Computed values

Formula; Space group; System; observed; Functional; Remark; Result
InTiF5; Imm2; (010) surface, 13.4 Å film; -; DFT-PBEsol; -; electron affinity 5.47 eV
Rh2 Ti2 Y1; I4/mmm; (100) surface plane, 8.4 Å thick film; -; DFT-PBEsol; -; surface energy 1.86 J/m²
Ge1 O6 Sc1 Ta1; P4_2nm; lead at the scandium position, on 1 of 4 sublattice sites; -; DFT-HSE06; -; calculated gap between filled and empty levels 0.000 eV
S4 Se3 Zn7; R3; phosphorus at the selenium position, on 1 of 6 sublattice sites; -; DFT-PBEsol; -; substitution energy 2.04 eV
Ag1 Sc1 Te2; R3m; neutral tellurium vacancy (4-fold site), 28-atom host supercell, chemical potentials taken from the elemental phases; -; vdW-DF3-opt2; doubtful: it includes the strain energy of another functional's geometry; formation energy 2.21 eV
Ta4GaTe3SeS4; R3m; -; -; DFT-PBEsol; -; volume 23.2 Å³ per atom
Janus SnSSe; P3m1; sheet, 2 layers; -; HSE06@PBE; doubtful; ionization energy 6.86 eV
Ni7 Pd3; C2/m; (100) surface plane, 12.7 Å thick film; -; DFT-HSE06; -; calculated band gap 0.00 eV
Cs2 Ni1 Rh2 S4; Fmmm; -; -; DFT-r2SCAN; -; largest spin moment on one atom 0.685 μB
InGa3AsSb3; R3m; (11-20) surface, 6.5 Å film; -; DFT (LDA); -; electron affinity 4.63 eV
Al5PSb2As2; Cm; -; -; WC; -; formation energy -0.34 eV per atom
Ca2 O3 S3 Ti2; Fmm2; -; -; BEEF-vdW; doubtful; electron effective mass 0.61 electron masses
Cu1 Ge2 Sr1 Zn1; -; (100) thin film, ~9 Å thick, indexed on the ordered crystal's axes, outermost Zn replaced by Cd; -; DFT-HSE06; -; density of states within about 0.2 eV of the Fermi level 0.392 states/eV per atom
CaAgGa3; Fmm2; -; -; DFT (LDA); -; calculated band gap 0.00 eV
Al1 Cu1 S1 Se1; Cc; zinc at the aluminum position, on 1 of 10 sublattice sites; -; DFT-HSE06; -; "calculated widest gap near the Fermi level 2.586 eV; calculated gap between filled and empty levels 0.000 eV"
As2 Mg1 O6; P-31m; -; -; DFT-r2SCAN; -; electron effective mass 0.38 electron masses
MgHgS2; Cm; -; -; mTASK; -; calculated band gap 2.66 eV
Cu1 Ni3 Ti2; P-3m1; neutral copper vacancy, 36-atom host supercell; -; DFT-r2SCAN; -; "mean outward shift of the defect site's first shell of neighbours -0.001 Å; largest shift of a host atom 0.325 Å"
Al1 Ba2 Li1 S4; P2_1/m; (001) surface plane, 15.6 Å thick film; -; DFT-HSE06; -; ionization energy 4.75 eV
KRhTe2; R3m; (11-20) surface, 6.1 Å film; -; DFT-PBEsol; -; calculated band gap 0.17 eV
Ga1 In6 N7; Imm2; neutral native gallium interstitial, 28-atom host supercell; -; DFT-r2SCAN; -; largest shift of a host atom 0.743 Å
rutile germanium dioxide; -; vanadium at the germanium position, on 1 of 8 sublattice sites; undoped GeO2 (rutile, P42/mnm): band gap = 4.6 eV; DFT-HSE06; -; "calculated widest gap near the Fermi level 3.309 eV; calculated gap between filled and empty levels 3.309 eV; net spin moment of the cell 1 μB; largest spin moment on one atom 0.869 μB"
tetradymite-type Sb2SeTe2; -; arsenic at the antimony position, doped with 3.85% arsenic; undoped Sb2SeTe2 (R-3m): band gap = 0.34 eV (296 K, optical transmission); TPSSh; doubtful: differences from other cells or methods may come from unequal k-meshes, smearings or other settings; "calculated widest gap near the Fermi level 0.386 eV; calculated gap between filled and empty levels 0.386 eV"
Ga2 Sc3 Zn7; C2/m; -; -; DFT-HSE06; -; calculated band gap 0.00 eV